1. SrNb₂O₆ (P3̄1m, No. 162): LDA volume per atom 13.6 Å^3/atom; vs observed: SrNb2O6 (P21/c): volume = 13.18 Å³/atom (diffraction)
2. SnGe₂Si₃N₈ (Imm2, No. 44): r²SCAN lattice parameter a 5.731 Å, length of lattice vector b 5.774 Å, lattice constant c 8.138 Å
3. K₂IrBr₆ (Fm3̄m, No. 225), (111)-oriented surface, 11.7 Å film: PBEsol work function φ 5.80 eV
4. TiAuAl (F4̄3m, No. 216): r²SCAN lattice parameter a 6.068 Å, mass density 8.080 g/cc, average nearest-neighbour interatomic distance 2.628 Å, minimum distance between any two atoms 2.628 Å
5. SrRuAlO6 (P312), (11-20) surface, 10.0 Å film: r²SCAN (remark: doubtful) conduction band minimum below the vacuum level 6.12 eV
6. Ca₈Y (I4/mmm, No. 139), neutral point defect V_{Ca} (next to 10 Ca and 2 Y), 27-atom cell, Ca-rich: HSE06 (remark: doubtful: it includes the strain energy of another functional's geometry) formation energy 1.37 eV
7. VMoN₂ (P6̄m2, No. 187), (112̄0)-oriented surface, 8.4 Å film: PBEsol work function φ 4.35 eV
8. double perovskite Ca₂AlNbO₆, (010)-oriented surface, 10.8 Å film: r2SCAN+D3(BJ) ionisation energy 6.16 eV